CrTiO3 [C2, no. 5]
functional: r²SCAN+U
calculated least direct gap: 1.13 eV

TlBr [P-6m2, no. 187]
functional: DFT-PBE
calculated least direct gap: 2.70 eV
experiment: TlBr (Pm-3m): smallest direct gap 3.05 eV (optical)